formula; space group; system; expt.; theory; remark; result
trigonal Ga4InBSb6; P3m1, No. 156; -; -; PET-MAD-S 1.6+D3(BJ) (machine-learned potential); -; lowest optical phonon at the zone centre (negative if imaginary) 27.80 cm⁻¹
tetragonal AuKSe2; P4/mbm, No. 127; -3% isotropic strain within the (100) plane; -; HSE06; -; lowest optical phonon at the zone centre (negative if imaginary) 18.10 cm⁻¹
In5P2As3; I-4m2; -; In5P2As3 (alloy, F-43m): band gap 0.79 eV (film, 77 K, photoluminescence); PBE0; -; calculated band gap 1.28 eV
tetragonal Zn2GeTe4; I-42m, No. 121; -1.5% uniaxial deformation along [100]; -; B3PW91; -; calculated band gap 1.71 eV
Ga2AlN2P; Imm2; +1.5% biaxial strain in the (100) plane; -; r2SCAN; without LO-TO splitting; highest zone-center phonon frequency 630 cm⁻¹
inverse Heusler CoMn2Si; -; -; -; PBEsol+DMFT; -; "largest lasting moment of a d shell in the paramagnet 2.766 μB; largest instantaneous moment of a d shell 3.096 μB"
orthorhombic Y2Si3Al3; Pmmm, No. 47; -; -; PBEsol; without LO-TO splitting; highest zone-center phonon frequency 309 cm⁻¹
orthorhombic AgKCsF5; Pmmm, No. 47; -; -; PET-MAD-S 1.6 (machine-learned potential); -; bulk modulus 22 GPa
rhombohedral LaNa2AgI6; R3, No. 146; -; -; PBEsol; -; formation energy -1.29 eV per atom
trigonal SnSi3; P-3m1, No. 164; under 6 GPa; -; r2SCAN; without LO-TO splitting; highest zone-center phonon frequency 510 cm⁻¹
tetragonal InZnScLu; I4/mmm, No. 139; -; -; PBEsol; -; "longitudinal speed of sound in a polycrystal 4.009 km/s; transverse speed of sound in a polycrystal 2.223 km/s; elastic Debye temperature 267.8 K"
TiTaCSi; Pmm2; -; -; PBEsol; -; "density of states within about 0.2 eV of the Fermi level 0.564 states/eV per atom; shear modulus (Hill average) 76.38 GPa; Young's modulus (Hill average) 200.8 GPa; Poisson's ratio (Hill average) 0.314; longitudinal speed of sound in a polycrystal 5.872 km/s; transverse speed of sound in a polycrystal 3.057 km/s"